Simulation summary

Q: What does DFT (PBE) give for rhombohedral MoSn$_{3}$S$_{8}$ (space group R$\bar{3}$m) (biaxial ε$_{∥}$ = +2%, (0001) plane)?
A: The a-axis lattice constant is 7.650 Å, the lattice parameter c is 17.62 Å, the mass density is 3.952 g/cm3, the mean nearest-neighbor separation is 2.518 Å, the smallest first-neighbour distance of tin is 2.629 Å and the distance from Sn to its farthest first-shell neighbor is 2.653 Å.

Task: estimate the DFT (PBE) result for RbGeBr2I (space group P4/mmm) (at 8 GPa).
Answer: a-axis lattice constant 5.166 Å, lattice parameter c 5.490 Å, mass density 5.040 g/cm3, mean nearest-neighbor separation 2.830 Å, smallest first-neighbour distance of bromine 2.583 Å and distance from Br to its farthest first-shell neighbor 2.583 Å

Task: estimate the DFT (PBE) result for trigonal EuAl$_{2}$Si$_{2}$ (space group P$\bar{3}$m1) (+1.5% axial strain in the [0001] direction).
Answer: a-axis lattice constant 4.181 Å, lattice parameter c 7.107 Å, mass density 4.046 g/cm3, mean nearest-neighbor separation 2.629 Å, smallest first-neighbour distance of aluminum 2.519 Å and distance from Al to its farthest first-shell neighbor 2.600 Å
Experiment gives unstrained EuAl2Si2 (P-3m1) a = 4.178, c = 7.249 Å (single crystal, 298 K, single-crystal X-ray diffraction).

Q: What does DFT (PBEsol) give for hexagonal Mg$_{2}$Ni?
A: The a-axis lattice constant is 5.141 Å, the lattice parameter c is 13.07 Å, the mass density is 3.573 g/cm3, the mean nearest-neighbor separation is 2.616 Å, the smallest first-neighbour distance of nickel is 2.570 Å and the distance from Ni to its farthest first-shell neighbor is 2.655 Å.
Measurements on it find a = 5.198, c = 13.21 Å (diffraction) and a density of 3.43 g/cm³ (hexagonal, calculated from unit cell).

Q: What does DFT (PBEsol) give for trigonal Ga$_{5}$AlN$_{6}$ (space group P3m1) (biaxial ε$_{∥}$ = +1.2%, (0001) plane)?
A: The a-axis lattice constant is 3.208 Å, the lattice parameter c is 15.37 Å, the mass density is 5.571 g/cm3, the mean nearest-neighbor separation is 1.943 Å, the smallest first-neighbour distance of nitrogen is 1.898 Å and the distance from N to its farthest first-shell neighbor is 1.961 Å.

Task: estimate the r²SCAN+D3(BJ) result for monoclinic WMo$_{3}$S$_{6}$Se$_{2}$ (space group Cm).
Answer: a-axis lattice constant 25.69 Å, unit cell dimension b 3.201 Å, lattice parameter c 5.541 Å, mass density 6.133 g/cm3, mean nearest-neighbor separation 2.421 Å and cell angle beta (conventional cell) 102.3 deg

Q: What does DFT (PBEsol) give for orthorhombic FeCo$_{3}$ (space group Cmmm) (+0.75% axial strain in the [001] direction)?
A: The a-axis lattice constant is 4.957 Å, the unit cell dimension b is 6.938 Å, the lattice parameter c is 2.499 Å, the mass density is 8.988 g/cm3, the mean nearest-neighbor separation is 2.471 Å and the smallest first-neighbour distance of iron is 2.471 Å.

Task: estimate the DFT (PBE) result for rhombohedral Ga$_{3}$NO$_{3}$ (space group R$\bar{3}$m).
Answer: a-axis lattice constant 5.927 Å, lattice parameter c 14.77 Å, mass density 6.011 g/cm3, mean nearest-neighbor separation 1.944 Å, smallest first-neighbour distance of oxygen 1.935 Å and distance from O to its farthest first-shell neighbor 2.109 Å

Task: estimate the DFT (PBE) result for trigonal TiSiC$_{2}$ (space group P3m1) (-1.6% axial strain in the [1$\bar{1}$00] direction).
Answer: a-axis lattice constant 3.177 Å, lattice parameter c 10.63 Å, mass density 3.535 g/cm3, mean nearest-neighbor separation 1.933 Å, smallest first-neighbour distance of titanium 1.984 Å and distance from Ti to its farthest first-shell neighbor 2.098 Å

Task: estimate the DFT (PBE) result for InCrO3 (space group Pna21) (spins ferromagnetic).
Answer: a-axis lattice constant 5.403 Å, unit cell dimension b 5.279 Å, lattice parameter c 7.609 Å, mass density 6.574 g/cm3 and mean nearest-neighbor separation 2.025 Å

Task: estimate the DFT (PBEsol) result for LuGaPAs (space group Pmm2) (+1.6% biaxial strain in the (010) plane).
Answer: a-axis lattice constant 4.114 Å, unit cell dimension b 4.072 Å, lattice parameter c 6.199 Å, mass density 5.605 g/cm3, mean nearest-neighbor separation 2.503 Å and smallest first-neighbour distance of lutetium 2.641 Å

Q: What does PBE+D3(BJ) give for hexagonal ordered W$_{0.75}$Mo$_{0.25}$Se$_{2}$ (space group P$\bar{6}$m2) (pressure: 4 GPa)?
A: The a-axis lattice constant is 3.239 Å, the lattice parameter c is 24.66 Å, the mass density is 9.482 g/cm3, the mean nearest-neighbor separation is 2.519 Å, the smallest first-neighbour distance of tungsten is 2.522 Å and the distance from W to its farthest first-shell neighbor is 2.522 Å.